Simulation summary

| Crystal | Space group | Method | Remark | V/N [Å^3/atom] | experiment |
|---|---|---|---|---|---|
| TiRh4In2Ga | P4/mmm | PET-MAD-S 1.6 (machine-learned potential) | - | 15 | - |
| TaV2N3 | R32 | DFT-r2SCAN | - | 9 | - |
| hafnium zinc oxide (Hf$_{3}$ZnO) | Cmcm, No. 63 | DFT-r2SCAN | - | 16 | - |
| Y$_{6}$P$_{2}$SbAs$_{3}$ | Cm, No. 8 | PET-OMAD-S (machine-learned potential) | - | 24 | - |
| MgLaInSiO$_{6}$ | I-4, No. 82 | MACE-MPA-0 (machine-learned potential) | - | 11 | - |
| intermetallic Y$_{2}$Ag$_{2}$Mg$_{2}$Ga | Cm, No. 8 | DFT-PBEsol | - | 21 | - |
| intermetallic Mn$_{3}$FePt$_{4}$Ni$_{5}$ | Cm, No. 8 | PET-OMat-S (machine-learned potential) | not the ground state | 13 | - |
| uranium tungsten nitride (UWN$_{4}$) | P4/mmm, No. 123 | TM | - | 11 | - |
| Th$_{2}$Tl$_{2}$Au$_{2}$SeS$_{5}$ | Amm2, No. 38 | DFT-PBEsol | - | 25 | - |
| potassium iridium fluoride (KIrF$_{6}$) | R-3m, No. 166 | r2SCAN+rVV10 | - | 14 | - |
| HfGeO$_{4}$ | I4$_{1}$/amd, No. 141 | DFT-r2SCAN | - | 12 | HfGeO4 (I41/a): volume 10.34 Å³/atom (diffraction) |
| intermetallic HfZr$_{2}$Ag | P4/mmm, No. 123 | SevenNet-l3i5 (machine-learned potential) | - | 22 | - |